Simulation summary

- TiTaCu (P4/nmm), neutral titanium vacancy (V_{Ti}), supercell of 24 atoms: r²SCAN+SOC density of electronic states g(E) within roughly 0.4 eV on either side of the Fermi level 0.908 states/eV per atom
- Sr3Ti2SnO9 (P-3m1), hafnium atom occupying a titanium lattice site (Hf_{Ti}), site fraction 1/4: HSE06 computed largest spacing between adjacent energy levels near the Fermi level 4.197 eV, computed HOMO-LUMO gap 4.197 eV
- GaAl5PAs5 (Pmm2), neutral arsenic vacancy (V_{As}) (site 4 of 5), pure-element reservoirs, 24-atom supercell: PBEsol formation energy E_f 3.59 eV
- Ta4Nb3 (R-3m), (0001) surface, 13.2 Å film: v2-sregTM work function Φ 4.02 eV
- ordered W0.5Mo0.5AlN2 (P3m1): HISS computed bandgap energy 0.00 eV
- Sc2Pd3Sn2 (11-20) (R3m), 9.1 Å thick layer: HISS density of electronic states g(E) within roughly 0.2 eV on either side of the Fermi level 0.525 states/eV per atom
- Na2H4AlO4Cl (P4/nmm), neutral chlorine self-interstitial (Cl_{i}), supercell of 48 atoms: DD-RSH-CAM (remark: doubtful) computed largest spacing between adjacent energy levels near the Fermi level 5.321 eV
- L10 FeNi: MEAM (force field) cell volume per atom 11.5 A^3/atom [expt.: volume 11.49 Å³/atom (diffraction)]